Simulation summary

Q: What does PBE+D3 give for Ag2PbAsI (space group P3m1)?
A: The cell volume per atom is 27.9 Å³/atom.

Task: estimate the SevenNet-l3i5 (machine-learned potential) result for HfZrO4 (space group Pc, no. 7) (under biaxial strain of +1.5% in the (100) plane).
Answer: cell volume per atom 11.8 Å³/atom

Task: estimate the PBEsol result for FePt (space group R-3m, no. 166).
Answer: cell volume per atom 13.6 Å³/atom
In the lab, FePt (P4/mmm) shows a volume of 13.70 Å³/atom (diffraction).

Task: estimate the PET-OMAD-S (machine-learned potential) result for Ti3Mo3Co7 (space group R3m, no. 160) (under biaxial strain of +1.5% in the (11-20) plane).
Answer: cell volume per atom 12.5 Å³/atom